Calculated properties

Within hybrid DFT (HSE06), scheelite-type sodium periodate is found to have a calculated least direct gap of 3.94 eV.

Within DFT (r2SCAN), OsPSb (space group Pmn2_1) is found to have a calculated least direct gap of 1.11 eV.

Within hybrid DFT (HSE06), RaSn2 (space group P-3m1) is found to have a calculated least direct gap of 0.55 eV.

Within hybrid DFT (HSE06), Cs3AuC4 (space group R-3m) is found to have a calculated least direct gap of 3.88 eV, a density of 4.20 g/cm³ and an energy above competing phases of 339 meV/atom.

Within hybrid DFT (HSE06), TlCaCl3 (thallium calcium chloride) (space group Pnma) is found to have a calculated least direct gap of 5.42 eV.

Li6NbO6Tl (space group R-3m) was studied in hybrid DFT (HSE06), where its calculated least direct gap equals 4.73 eV.

Within hybrid DFT (HSE06), MnFeSe2 (space group Ibam) is found to have a calculated least direct gap of 1.68 eV.

Within hybrid DFT (HSE06), RbNaY2O4 (space group P2/m) is found to have a calculated least direct gap of 5.10 eV.

Within hybrid DFT (HSE06), half-Heusler LiInSn (space group F-43m) is found to have a calculated least direct gap of 0.11 eV.

B6Ba3O16Si2 (space group P-1) was studied in DFT (r2SCAN), where its calculated least direct gap equals 6.34 eV.

Within hybrid DFT (HSE06), PbBrCl (lead chlorobromide) (space group Pnma) is found to have a calculated least direct gap of 4.55 eV.

InI2Br (space group P1) was studied in hybrid DFT (HSE06), where its calculated least direct gap equals 2.74 eV.

Within hybrid DFT (HSE06), As2RbSbZn4 (space group R-3m) is found to have a calculated least direct gap of 0.62 eV.

Within HSE06+D3, AuClS (space group P2_1/m) is found to have a calculated least direct gap of 1.02 eV, a density of 7.11 g/cm³ and an energy above competing phases of 97 meV/atom.

C3H4O2Se (space group P-1) was studied in r²SCAN+rVV10, where its calculated least direct gap equals 3.38 eV.

As measured, NaOsO3 (Pnma) has a band gap of 0.1 eV (extrapolated to 0 K, by optical conductivity). Within DFT (r2SCAN), NaOsO3 (space group R-3) is found to have a calculated least direct gap of 1.18 eV.

CdCN2 (cadmium cyanamide) (space group R-3m) was studied in HSEsol, where its calculated least direct gap equals 3.66 eV, its density equals 4.91 g/cm³ and its energy above competing phases equals 63 meV/atom.

Experiment gives Cu2MgSnS4 (I-42m) a band gap of 1.6 eV. Within hybrid DFT (HSE06), stannite-type copper magnesium tin sulfide is found to have a calculated least direct gap of 1.58 eV, a density of 3.96 g/cm³ and an energy above competing phases of -9 meV/atom.

Within DFT (r2SCAN), Ruddlesden-Popper barium orthoplumbate is found to have a calculated least direct gap of 2.24 eV.

Within r²SCAN+U, FeF3 (iron trifluoride) (space group Cmmm) is found to have a calculated least direct gap of 4.05 eV.

Within hybrid DFT (HSE06), Cu2B2SeS3 (space group C2) is found to have a calculated least direct gap of 2.54 eV.

As4S7 (space group P1) was studied in r²SCAN+D4, where its calculated least direct gap equals 2.09 eV.

Within hybrid DFT (HSE06), BBiMoO6 (space group P2_1) is found to have a calculated least direct gap of 4.75 eV.

Within hybrid DFT (HSE06), fluorite-type strontium bromide is found to have a calculated least direct gap of 5.62 eV.